DFT-PBEsol run on Ti2CoH2 in I4/mmm, no. 139 finished: bulk elastic modulus = 168 GPa
GW (G0W0 from HSE06) run on Ga2Al2PAs3 in Amm2, no. 38, on the lattice of Ga2Al2PSb3 finished: calculated smallest direct gap = 1.035 eV
hybrid DFT (HSE06) run on ZnLaYAl in F-43m, no. 216 finished: bulk elastic modulus = 56 GPa
r2SCAN+rVV10 run on hexagonal GST-147, +1.5% uniaxial strain along [11-20], other dimensions held finished: calculated smallest direct gap = 0.357 eV
BEEF-vdW run on ZrNb3C2N2 in P3m1, no. 156 finished: near-Fermi-level density of states (DOS, window half-width ≈ 0.2 eV) = 0.647 states/eV per atom
MACE-MPA-0 (machine-learned potential) run on ordered HgSe0.6Te0.4 in R3m, no. 160 finished: VRH shear modulus G = 14.02 GPa, Young's modulus (Voigt–Reuss–Hill average) = 37.48 GPa, elastic stiffness constant C11 = 62.69 GPa, elastic stiffness constant C12 = 29.20 GPa, elastic stiffness constant C13 = 24.10 GPa, elastic stiffness constant C33 = 65.02 GPa
DFT-PBEsol run on Zn5Ag in P4/mmm, no. 123 (remark: without LO-TO splitting) finished: highest optical phonon frequency at Γ = 180 1/cm
r2SCAN+D3(BJ) run on RaMgPH in P3m1, no. 156 (remark: without LO-TO splitting) finished: highest optical phonon frequency at Γ = 1040 1/cm
DFT (r2SCAN) run on RbKCdO2 in I4mm, no. 107 finished: calculated band-gap energy = 1.99 eV
rev-vdW-DF2 run on Ba2AgCu in P4/mmm, no. 123 (remark: doubtful) finished: average v_F = 3.822 10⁵ m/s
hybrid DFT (HSE06) run on half-Heusler VCoSn in F-43m finished: ΔH_f = 0.00 eV/atom
PET-MAD-S 1.6 (machine-learned potential) run on MgCd2AsClI2 in Pm, no. 6, on the lattice of MgZn2AsClI2 (remark: without LO-TO splitting) finished: highest optical phonon frequency at Γ = 345 1/cm
DFT-PBEsol run on CaZrPbO5 in P-1, no. 2, -1.2% uniaxial strain along [100] finished: atomic volume = 14.0 Å³ per atom
DFT (r2SCAN) run on Ga2AlBAs4 in P3m1, no. 156 finished: atomic volume = 20.5 Å³ per atom
r2SCAN+D3(BJ) run on CsKAg2O4 in C2, no. 5, -3% biaxial strain in the (001) plane, other dimensions held finished: lowest zone-center optical phonon frequency (negative if imaginary) = 57.07 1/cm, orientationally averaged electronic relative permittivity ε_r,∞ = 3.935, n_avg (long-wavelength limit, mean over directions) = 1.984
DFT (r2SCAN) run on ordered Hf0.25Zr1.75Si in Amm2, no. 38 finished: atomic volume = 19.3 Å³ per atom
DFT-PBEsol run on SrScF5 in P-1, no. 2 finished: VRH shear modulus G = 28.03 GPa, Young's modulus (Voigt–Reuss–Hill average) = 70.53 GPa, ν (Hill average) = 0.258, speed of sound (longitudinal, polycrystalline) = 4.907 km s⁻¹, S-wave velocity of the polycrystalline material = 2.801 km s⁻¹
DFT-PBEsol run on RuRh4Al5 in P4/mmm, no. 123 (remark: without LO-TO splitting) finished: highest optical phonon frequency at Γ = 409 1/cm
r2SCAN+D3(BJ) run on Zn2SnGeBi4 in I-4, no. 82 finished: near-Fermi-level density of states (DOS, window half-width ≈ 0.2 eV) = 0.077 states/eV per atom
DFT (r2SCAN) run on wurtzite cadmium selenide, -0.75% uniaxial strain along [11-20] finished: unit-cell edge length a = 4.344 Å, lattice constant c = 7.090 Å, mass per unit volume = 5.517 g/cm3, ⟨d_NN⟩ = 2.652 Å, minimum distance from Se to its nearest neighbors = 2.652 Å, longest center-to-vertex distance in the Se coordination polyhedron = 2.659 Å; vs experimental value: unstrained CdSe (hexagonal, P63mc): density = 5.672 g/cm³ (single crystal); unstrained CdSe (wurtzite, P63mc): a = 4.3, c = 7.002 Å
DFT-PBEsol run on In3As2Sb in Imm2, no. 44 finished: lowest zone-center optical phonon frequency (negative if imaginary) = 42.58 1/cm, lattice thermal conductivity at 300 K, averaged over x, y and z = 11.20 W/(m K), isotropic average of the lattice thermal conductivity tensor at 300 K in the absence of isotopic disorder = 11.22 W/(m K)
PET-OMat-S+D3(BJ) (machine-learned potential) run on GaAl3AsSb3 in R3m, no. 160, +3% uniaxial strain along [1-100], other dimensions held finished: lowest zone-center optical phonon frequency (negative if imaginary) = 37.66 1/cm
DFT-PBEsol run on VReSb4 in Cm, no. 8 finished: Debye temperature from elastic constants = 294.7 K
optPBE-vdW run on MgLa2SnO6 in R-3, no. 148 (remark: without LO-TO splitting) finished: highest optical phonon frequency at Γ = 642 1/cm; vs experimental value: MgLa2SnO6 (P21/c): highest zone-centre phonon = 668.6 cm⁻¹ (powder, Raman)
hybrid DFT (HSE06) run on strontium hexafluorogermanate in R-3m, no. 166 finished: calculated band-gap energy = 8.33 eV
r2SCAN+rVV10 run on HfVSe2Te2 in P-3m1 finished: net magnetic moment μ = 0.21 μB per atom
DFT (r2SCAN) run on TiMnRu2 in P4/mmm, no. 123 (remark: without LO-TO splitting) finished: highest optical phonon frequency at Γ = 278 1/cm
LAK run on GeSi4C4Sn in I-4, no. 82 (remark: doubtful: it includes the strain energy of another functional's geometry) finished: ΔH_f = 0.20 eV/atom
DFT-PBEsol run on La2Ru3Co in R-3m, no. 166 finished: near-Fermi-level density of states (DOS, window half-width ≈ 0.2 eV) = 1.176 states/eV per atom, near-E_F spin polarization = -37.81 %, VRH shear modulus G = 15.85 GPa, Young's modulus (Voigt–Reuss–Hill average) = 45.94 GPa, elastic stiffness constant C11 = 179.2 GPa, elastic stiffness constant C12 = 158.9 GPa
B3LYP run on aluminum monoxycarbide in R-3m, no. 166 finished: calculated band-gap energy = 2.28 eV
DFT (r2SCAN) run on B5P3Sb2 in R3m, no. 160, +3% biaxial strain in the (0001) plane finished: strain energy E_s = 25.69 meV atom⁻¹, average in-plane normal stress (+ tensile, − compressive) = 9.095 GPa
HSE03 run on W2ZnSi3 in P4mm finished: calculated band-gap energy = 0.00 eV